Computed values

Q: What does PBE+D3(BJ) give for a Bi-on-Te substitution (3-fold site) in rhombohedral diantimony tritelluride (8.33% Bi doping, +3% biaxial strain in the (0001) plane)?
A: The lattice constant a is 4.402 Å, the lattice constant c is 28.81 Å, the mean distance from the doped site to its 3 nearest neighbours is 3.096 Å and the change in volume per atom is -0.305 %.

Task: estimate the PBE result for PbSn$_4$S$_3$Te$_2$ (R3m, no. 160).
Answer: lattice constant a 4.315 Å, lattice constant c 53.10 Å, density 6.013 g/cm³, mean distance to the nearest neighbour 2.971 Å and shortest distance between two atoms 2.867 Å

Q: What does PBE give for lithium caesium sulphate (P6$_3$, no. 173)?
A: The lattice constant a is 5.508 Å and the lattice constant c is 9.044 Å.

Task: estimate the r²SCAN result for AlGa$_2$SbAs$_2$ (Cm, no. 8).
Answer: lattice constant a 13.66 Å, lattice constant b 4.125 Å, lattice constant c 5.825 Å and β of the conventional cell 115.1 °

Task: estimate the PBEsol result for ordered In$_{0.625}$Al$_{0.375}$P (R3m, no. 160).
Answer: lattice constant a 4.046 Å and lattice constant c 79.40 Å

Task: estimate the PBE result for ilmenite-type MgSnO3 (R-3).
Answer: lattice constant a 5.330 Å, lattice constant c 14.28 Å, density 5.416 g/cm³, mean distance to the nearest neighbour 2.063 Å and shortest distance between two atoms 2.059 Å
In the lab, it shows a = 5.25, c = 14.09 Å (ilmenite, X-ray diffraction).

Q: What does r²SCAN give for N substituting for O (4-fold site) in SnSiO4 (Cmmm) (6.25% N)?
A: The lattice constant a is 6.266 Å, the lattice constant b is 6.454 Å, the lattice constant c is 2.959 Å, the mean distance from the doped site to its 4 nearest neighbours is 2.058 Å and the change in volume per atom is 0.930 %.

Q: What does PBEsol give for P substituting for S in a sheet of TiSSe (1 in 12)?
A: The lattice constant a is 3.412 Å, the height between the outermost atoms is 3.036 Å, the mean distance from the doped site to its 3 nearest neighbours is 2.380 Å and the change in area per atom is -0.120 %.

Q: What does PBEsol give for tetragonal gamma-lithium aluminium oxide?
A: The lattice constant a is 5.171 Å, the lattice constant c is 6.258 Å, the density is 2.617 g/cm³, the mean distance to the nearest neighbour is 1.806 Å and the shortest distance between two atoms is 1.761 Å.
Measurements on LiAlO2 (P41212) find a = 5.169, c = 6.268 Å and a density of 2.56 g/cm³ (γ, theoretical density).

Task: estimate the PBEsol result for ordered ZnSe$_{0.75}$Te$_{0.25}$ (Amm2, no. 38).
Answer: lattice constant a 4.070 Å, lattice constant b 8.135 Å, lattice constant c 11.49 Å, density 5.467 g/cm³, mean distance to the nearest neighbour 2.464 Å and mean distance from Se to its 4 nearest neighbours 2.464 Å

Q: What does PBEsol give for a Se-on-Te substitution in cadmium(II) telluride (1 of 16 replaced)?
A: The lattice constant a is 6.463 Å, the mean distance from the doped site to its 4 nearest neighbours is 2.664 Å and the change in volume per atom is -1.161 %.

Task: estimate the PBE+D3(BJ) result for an As-on-S substitution (site 3 of 3) in ZrHfS$_3$Te (P3m1, no. 156) (doped with 3.7% arsenic).
Answer: lattice constant a 3.665 Å, lattice constant c 11.99 Å, mean distance from the doped site to its 3 nearest neighbours 2.638 Å and change in volume per atom -0.187 %

Task: estimate the PBEsol result for a Ga-on-Co substitution in NiCoGeSi (Pmn2$_1$, no. 31) (doped with 25% gallium).
Answer: lattice constant a 3.456 Å, lattice constant b 5.193 Å, lattice constant c 5.687 Å, mean distance from the doped site to its 10 nearest neighbours 2.603 Å and change in volume per atom 4.410 %

Q: What does r²SCAN give for Cl substituting for Se in Cd2SeTe (P3m1) (1 in 9)?
A: The lattice constant a is 4.522 Å, the lattice constant c is 7.332 Å, the mean distance from the doped site to its 4 nearest neighbours is 2.893 Å and the change in volume per atom is 1.368 %.

Task: estimate the PBE result for a Si-on-Ge substitution in ilmenite-type zinc metagermanate (R$\bar{3}$, no. 148) (1 of 8 replaced).
Answer: lattice constant a 5.015 Å, lattice constant c 14.05 Å, mean distance from the doped site to its 6 nearest neighbours 1.830 Å and change in volume per atom -1.107 %

Q: What does PBEsol give for Cd2Zn2S3Se (P3m1)?
A: The lattice constant a is 3.976 Å and the lattice constant c is 13.26 Å.